| Formula | Space group | System | Functional | Remark | Result | experimental value |
|---|---|---|---|---|---|---|
| NaGaBiI | P63mc | - | PET-OMAD-S (machine-learned potential) | - | formation enthalpy 0.0 eV/atom | - |
| Ti2MoRu | P4/mmm | - | PBEsol | - | average DOS within approximately ±0.2 eV of the Fermi level 0.733 states/eV per atom; mean carrier speed at the Fermi energy 5.265 10⁵ m/s; isotropically averaged Drude plasma energy 6.768 eV; in-plane Drude plasma frequency 6.951 eV; Drude ħω_p (c-axis component) 6.386 eV; direction-averaged ρλ 6.748 10⁻¹⁶ Ω m² | - |
| hexagonal ScVInC | P-6m2, hexagonal | - | PET-OMat-S (machine-learned potential) | without LO-TO splitting | highest Γ-point phonon frequency 559 cm^-1 | - |
| CsCl-type ScRu | - | - | PET-OMAD-S (machine-learned potential) | - | volume per atom 16 Å³ per atom | volume 16.43 Å³/atom (diffraction) |
| CoNiB | Ima2 | -1.5% biaxial strain in the (001) plane | PBE | - | net magnetic moment μ 0.2 μB/atom | - |
| η-Hf3N2 | - | under biaxial strain of +1% in the (0001) plane | r2SCAN+rVV10 | - | average DOS within approximately ±0.2 eV of the Fermi level 0.248 states/eV per atom | - |
| BiSbGa2Te6 | - | isolated sheet, ε_biax = +1.5% in plane | LDA | doubtful | IP 5.0 eV | - |
| orthorhombic TlGaSTe | Fmmm, orthorhombic | - | AM05 | doubtful: it includes the strain energy of another functional's geometry | formation enthalpy 0.0 eV/atom | - |
| chalcopyrite ZnGeP2 | I-42d | - | WC | doubtful | effective mass of electrons 0.72 m₀ | - |
| LuS | P63/mmc | - | PBE+D3 | - | average DOS within approximately ±0.2 eV of the Fermi level 0.583 states/eV per atom; mean carrier speed at the Fermi energy 4.676 10⁵ m/s; energy difference ΔE vs. the rock salt (B1) structure 78.72 meV/atom | - |
| orthorhombic BaTiO3 | Amm2, orthorhombic | under an applied pressure of 6 GPa | PBE | without LO-TO splitting | highest Γ-point phonon frequency 519 cm^-1 | BaTiO3 (Amm2) at ambient pressure: highest zone-centre phonon 532 cm⁻¹ (Raman scattering) |
| monoclinic VCuCl2F | P2/m, monoclinic | - | HSEsol | not the ground state | calculated Eg 2.2 eV | - |
| orthorhombic KLaTi2O6 | Amm2, orthorhombic | - | PBE | - | distance from O to its farthest first-shell neighbor 2.079 Å | - |
| MgZnO2 | P3m1 | +3% biaxial strain in the (0001) plane | rigid-ion Morse (force field) | doubtful: it relaxed to a cell whose proportions differ from the given one's by over 8% | energy difference ΔE with respect to the unstrained lattice -4.835 meV/atom; avg. in-plane stress (+ = tension) -11.06 GPa | - |
| Zn2SSe | Ima2 | - | HSE06 | - | calculated Eg 2.6 eV | - |
| cubic TiTaCu2 | Fm-3m, cubic | - | PBE | - | incompressibility 158 GPa | - |
| trigonal Ge2Au2Te5 | P-3m1, trigonal | - | PBE | doubtful | average DOS within approximately ±0.2 eV of the Fermi level 0.406 states/eV per atom | - |
| rhombohedral ordered Ge0.1Si0.9 | R3m, rhombohedral | - | PBEsol | doubtful: it includes the strain energy of another functional's geometry | formation enthalpy 0.0 eV/atom | - |
| monoclinic FeCo2 | C2/m, monoclinic | uniaxial [001] strain of -0.75% | MEAM (force field) | - | energy difference ΔE with respect to the unstrained lattice 0.716 meV/atom; uniaxial stress (+ tensile, − compressive) -2.696 GPa | - |
| MnBiGaTe4 | - | isolated sheet | RPBE | doubtful | vacuum work function 4.8 eV | - |
| cubic Lu3ScS4 | Pm-3m, cubic | - | r²SCAN | - | formation enthalpy -2.1 eV/atom | - |
| orthorhombic Ag2CuSn | Pmn21, orthorhombic | under biaxial strain of -1.5% in the (001) plane | r²SCAN | - | average DOS within approximately ±0.2 eV of the Fermi level 0.253 states/eV per atom; energy difference ΔE with respect to the unstrained lattice 2.864 meV/atom; avg. in-plane stress (+ = tension) -1.685 GPa | - |
| Ag2PbGeTe4 | Ama2 | -0.8% biaxial strain in the (001) plane | r²SCAN | - | a-axis length 11.10 Å; unit-cell parameter b 11.36 Å; unit cell dimension c 7.995 Å; density ρ 6.631 g/cm³; ⟨dNN⟩ 2.702 Å; shortest Pb nearest-neighbour distance 3.144 Å | - |
| half-Heusler NbCoSb | F-43m | - | vdW-DF2 | - | lowest ω_opt(Γ) (< 0 if imaginary) 160.2 cm^-1 | - |